Computed values

Task: estimate the r²SCAN result for CsKScBiSe4 (P2/m).
Answer: hole mass (harmonic mean over directions) 0.774 m_e

Q: What does HSE give for MoNb₂W₃ (No. 123)?
A: The calculated band gap is 0.00 eV.

Q: What does r²SCAN give for Lu₂YAlO₆ (No. 148)?
A: The shear modulus (Hill average) is 76.29 GPa, the Young's modulus (Hill average) is 193.7 GPa, the elastic constant C11 is 340.5 GPa, the elastic constant C12 is 125.7 GPa and the elastic constant C13 is 48.37 GPa.

Q: What does GW (G0W0@r²SCAN) give for K2Mg2Si2O7 (P-31m)?
A: The calculated smallest direct gap is 8.284 eV.

Q: What does GGA-PBEsol give for YSc₂AlN₄ (No. 166)?
A: The volume is 11.2 Å³/atom.

Q: What does MS-B86bl give for Mn2Fe2N (P4/mmm)?
A: The net magnetic moment is 2.41 μB/atom.

Task: estimate the OFR2 result for Pd₂Au (No. 139).
Answer: density of states within about 0.2 eV of the Fermi level 1.330 states/eV per atom and mean Fermi velocity 3.035 10⁵ m/s

Q: What does HSEsol give for Na₂PdS₂ (No. 36)?
A: The calculated band gap is 2.03 eV.

Q: What does r²SCAN give for RuIrGeSi (No. 65)?
A: The formation energy is -0.29 eV/atom.

Q: What does DFT-LDA give for Ca₂MgS₃ (No. 164)?
A: The formation energy is -2.08 eV/atom.

Task: estimate the r²SCAN result for HgSnSe (Cmme) (at 6 GPa).
Answer: volume 24.0 Å³/atom

Task: estimate the GGA-PBEsol result for BaCaCdAs₂ (No. 36) (remark: doubtful).
Answer: static dielectric constant 19.8

Q: What does GFN1-xTB (tight binding) give for InN (No. 216) (+2.4% biaxial strain in the (001) plane)?
A: The volume is 17.8 Å³/atom.
As measured, unstrained InN (P63mc) has a volume of 15.39 Å³/atom (diffraction).

Task: estimate the evGW0@r²SCAN result for Rb4SeTe (R-3m) (-3.6% biaxial strain in the (11-20) plane, other dimensions held).
Answer: calculated smallest direct gap 3.849 eV

Task: estimate the PET-MAD-S 1.6 (machine-learned potential) result for AgMgSn (No. 107).
Answer: shear modulus (Hill average) 14.49 GPa, Young's modulus (Hill average) 40.06 GPa, elastic constant C11 88.14 GPa, elastic constant C12 35.34 GPa, elastic constant C13 48.61 GPa and elastic constant C33 70.29 GPa

Task: estimate the HSE result for Hg₂Mg₂Se₃Te (No. 115) (-1.6% biaxial strain in the (100) plane).
Answer: lattice constant c 11.94 Å, density 5.882 g/cm³, mean distance to the nearest neighbour 2.628 Å, shortest distance from Hg to its first shell of neighbours 2.674 Å, longest distance from Hg to its first shell of neighbours 2.790 Å and strain normal to the (100) plane 1.508 %